Calculated properties

When YSc2In2N5 (R3m, no. 160) (ε_[11-20] = +0.75%, uniaxial) is calculated with PBE (remark: doubtful), the electron effective mass is 0.56 m_0.

When Co2AlSi2 (P-3m1, no. 164) (sheared by +3.38% between the [11-20] and [0001] axes) is calculated with LDA, the electronic density of states near the Fermi level (within about 0.2 eV) is 0.302 states/eV per atom.

We ran rVV10 on SnMoSe4 (Pmma) (at 2 GPa) and found that its cell length a is 11.67 Å, its unit-cell edge length b is 3.524 Å, its lattice parameter c is 6.833 Å, its crystallographic density Dx is 6.270 g cm⁻³, its avg. NN distance rNN is 2.601 Å and its mean distance between the tin site and the 6 closest atoms is 2.892 Å.

When beta-Co is calculated with WC, the net spin moment is 1.60 μB/atom. In the lab, Co (Fm-3m) shows a saturation moment per atom of 1.7 μB (fcc, approximate value).

When Mg3Al2O6 (R3m, no. 160) (under biaxial strain of +1.6% in the (0001) plane) is calculated with PBEsol, the electron effective mass is 0.33 m_0.

When Ge2BiSbTe5 (R3m, no. 160) is calculated with rVV10, the volume per atom is 32.9 A^3/atom.

We ran PBEsol on W3GeSi5 (Cm, no. 8) (ε_[010] = +1.5%, uniaxial) and found that its energy relative to the unstrained structure is 4.172 meV/atom and its tension-positive uniaxial stress is 6.496 GPa.

When MnCoPt (I4mm) (+0.5% biaxial strain in the (100) plane) is calculated with PBEsol, the lattice parameter c is 8.895 Å, the crystallographic density Dx is 13.58 g cm⁻³, the avg. NN distance rNN is 2.466 Å, the d_min(Pt–first shell) is 2.596 Å, the distance from Pt to its farthest first-shell neighbor is 2.936 Å and the strain along the (100) plane normal is -1.023 %.

When PbSiSb2 (R3m, no. 160) is calculated with LDA, the E_f is 0.29 eV per atom.

We ran PBE on PbZnSeTe (P3m1, no. 156) and found that its volume per atom is 34.6 A^3/atom.

We ran PBE on KMnO2 (I-4, no. 82) (in the KCoO2 lattice) and found that its maximum site-projected spin moment is 3.030 μ_B.

When an atomically thin sheet of TaSnSe2S2 is calculated with PBEsol, the electronic density of states near the Fermi level (within about 0.2 eV) is 0.475 states/eV per atom.

When Y2CdP2Br2 (R3m, no. 160) is calculated with PET-MAD-S 1.6 (machine-learned potential), the volume per atom is 29.4 A^3/atom.

We ran PBE on LiPrTl2 (R-3m, no. 166) (under biaxial strain of -3.6% in the (10-10) plane) and found that its lattice parameter c is 12.51 Å, its crystallographic density Dx is 9.014 g cm⁻³, its avg. NN distance rNN is 3.098 Å, its d_min(Li–first shell) is 3.067 Å, its distance from Li to its farthest first-shell neighbor is 3.515 Å and its strain along the (10-10) plane normal is 4.145 %.

When HfCoSi (F-43m, no. 216) is calculated with PBEsol, the net spin moment is 0.26 μB/atom.

When KIn2Ga (F-43m, no. 216) is calculated with PET-MAD-S 1.6 (machine-learned potential), the volume per atom is 26.8 A^3/atom.

When Ca2TiTaO6 (I4/m, no. 87) is calculated with PBEsol, the E_f is -3.14 eV per atom.

We ran PBEsol on KLiSnN2 (P-4m2, no. 115) (biaxially strained by +1% in the (100) plane, cell otherwise fixed) and found that its avg. NN distance rNN is 2.250 Å, its d_min(Li–first shell) is 2.105 Å and its distance from Li to its farthest first-shell neighbor is 2.117 Å.

When Mg3Sb2 (P-3m1, no. 164) (under biaxial strain of -2.25% in the (0001) plane) is calculated with r²SCAN, the volume per atom is 25.3 A^3/atom. Measurements on unstrained Mg3Sb2 (P-3m1) find a volume of 26.18 Å³/atom (diffraction).

When CaMg2Mn2O7 (Cmc2_1, no. 36) is calculated with PBE+U, the volume per atom is 10.4 A^3/atom.

We ran PBE on body-centered cubic Mg and found that its crystallographic density Dx is 1.765 g cm⁻³, its avg. NN distance rNN is 3.097 Å, its cell length a is 3.576 Å and its mean distance between the magnesium site and the 8 closest atoms is 3.097 Å. In experiments on Mg (P63/mmc), the density is 1.74 g/cm³ (cast).

When HfO2 (Pca21) is calculated with PBE, the electron effective mass is 2.00 m_0.

We ran PBEsol on LiNbO3-type MnSnO3 (under biaxial strain of -3% in the (0001) plane) and found that its strain along the (0001) plane normal is 3.562 %.

We ran EAM (force field) on WRe (Cmmm, no. 65) (under biaxial strain of -2% in the (100) plane) and found that its volume per atom is 14.7 A^3/atom.